ordered Sn0.5Ge0.5Bi2Te4 (C2/m, #12) by DFT-LDA (remark: doubtful: it includes the strain energy of another functional's geometry) => formation energy -0.2 eV/atom
rock-salt CsH by r²SCAN+D3(BJ) => volume per atom 31 Å³ per atom; vs expt.: volume = 32.40 Å³/atom (diffraction)
TiSiN2O(010) surface (Cc, #9), 8.7 Å film by HSE => ionisation energy 5.8 eV
Fe5Ni (Cmmm, #65) by SevenNet-l3i5 (machine-learned potential) => volume per atom 12 Å³ per atom
GeCrTe3 (R-3, #148), 2D slab, 2 layers by HSEsol => magnetic moment 0.6 μ_B/atom
HfVZn6 (P4/mmm, #123) by r²SCAN => density of states N(E) averaged over approximately E_F ± 0.4 eV 0.501 states/eV per atom
BaCu2O2 (I41/amd, #141) by rSCAN (remark: doubtful: it includes the strain energy of another functional's geometry) => formation energy -1.5 eV/atom
MoB4(110) surface (Immm, #71), 7.6 Å film by GGA-PBEsol => surface energy γ 2.3 J m⁻²
ordered Mg0.2Zn0.8O (R-3m, #166), neutral V(Zn) (site 1 of 2), 40-atom cell by r²SCAN => total magnetic moment per cell 2 μ_B, maximum local spin moment 0.200 μ_B
CuPt-ordered GaAs0.5Sb0.5(11-20) surface (R3m, #160), 8.3 Å film by GGA-PBE => conduction band minimum below the vacuum level 3.8 eV
TiS2 (P-3m1, #164), As(S), 1 in 18 by DFT-LDA (remark: doubtful: it includes the strain energy of another functional's geometry) => substitution energy E_sub 2.0 eV
wurtzite BeTe(11-20) surface, 4.0 Å film by HSE => calculated bandgap 3.8 eV; vs expt.: bulk BeTe (F-43m): band gap = 2.8 eV
MoCoNiCu (I-4m2), (100) surface, 3.6 Å film by GGA-PBE => density of states N(E) averaged over approximately E_F ± 0.2 eV 0.734 states/eV per atom
TiTaNbMo3(010) surface (Cmm2, #35), 4.5 Å film by GGA-PBE => work function 4.2 eV
ordered SnBr0.5I1.5 (P3m1, #156), neutral I(Br), 24-atom cell by HSE06@PBE => calculated maximum bandgap in the neighbourhood of the Fermi energy 2.232 eV, calculated E_gap (HOMO-LUMO) 2.232 eV
ZnIn2Se4 (I-4), Mg substituting for Zn, under +0.75% of biaxial strain in the (001) plane, 1 in 5 by GGA-PBEsol => unit cell dimension a 5.718 Å, lattice parameter c 11.48 Å, average distance from the impurity site to the 4 nearest atoms 2.579 Å, lattice volume change on a per-atom basis 0.617 %
ordered Ta0.5Nb0.5N(100) surface (Imm2, #44), 5.8 Å film by DFT-LDA => work function 4.7 eV
CsRbF2 (R-3m) by GGA-PBE => unit cell dimension a 4.189 Å, lattice parameter c 20.59 Å, ρ 4.082 g/cc, mean nearest-neighbour (NN) spacing 2.937 Å, shortest interatomic distance 2.908 Å
ordered Zn0.5Hg0.5Se0.5Te0.5(11-20) surface (R3m, #160), 6.6 Å film by GGA-PBE => mean nearest-neighbour (NN) spacing 2.575 Å, film thickness measured between the outermost atomic centers 5.109 Å, shortest interatomic distance 2.459 Å
ordered K2Se0.5S0.5 (P4/mmm, #123) by PET-OMat-S+D3(BJ) (machine-learned potential) => Debye characteristic temperature from elastic data 201.4 K
tetragonal BaFe2As2(100) surface (I4/mmm, #139), 9.8 Å film by GGA-PBEsol (remark: doubtful) => work function 3.8 eV; vs expt.: BaFe2As2 (122-type iron arsenide, I4/mmm): work function = 1.8 eV ((001) face, photoemission spectroscopy)
GaAlNP(11-20) surface (P3m1, #156), 5.3 Å film by PBE+D4 => conduction band minimum below the vacuum level 4.4 eV
Sn7Ge3Si2 (P3m1, #156) by PET-MAD-S 1.6 (machine-learned potential) => polycrystalline shear modulus in the Voigt-Reuss-Hill approximation 24.92 GPa, Young's modulus (Voigt–Reuss–Hill average) 63.99 GPa, c11 85.20 GPa, c12 32.02 GPa, c13 28.73 GPa, c33 94.72 GPa
W2NbCrN4 (P3m1, #156) by r²SCAN+rVV10 => density of states N(E) averaged over approximately E_F ± 0.4 eV 0.472 states/eV per atom
ordered Mg0.75Zn0.25O(100) surface (I4/mmm, #139), 10.7 Å film by GGA-PBE => ionisation energy 4.8 eV
CuZnO2, (110) slab, about 8 Å thick ({110} on the underlying tetragonal axes) by optB88-vdW => ionisation energy 4.7 eV
anatase HfO2(001) surface, 7.9 Å film by r²SCAN (remark: doubtful: it includes the strain energy of another functional's geometry) => surface energy γ 1.5 J m⁻²
Ga5AlAs6 (C222, #21) by GGA-PBE => unit cell dimension a 5.763 Å, cell length b 17.29 Å, lattice parameter c 5.763 Å
TiAu3(100) surface (I4/mmm, #139), 8.5 Å film by GGA-PBEsol => density of states N(E) averaged over approximately E_F ± 0.2 eV 0.724 states/eV per atom, spin polarization around the Fermi energy 20.34 %, maximum local spin moment 0.439 μ_B
CuAu-I ordered InGaAs2 (P-4m2), neutral In vacancy, 32-atom cell by GGA-PBE (remark: doubtful: the moment doesn't fit the electron count, so bands are partly filled on this k-mesh) => calculated E_gap (HOMO-LUMO) 0.000 eV
TaC(11-20) surface (P63/mmc, #194), 5.6 Å film by GGA-PBE => density of states N(E) averaged over approximately E_F ± 0.2 eV 0.414 states/eV per atom
In3PSb2 (P3m1, #156), Hg(In) (next to 4 Sb), 1 in 12 by GGA-PBEsol => substitution energy E_sub 0.5 eV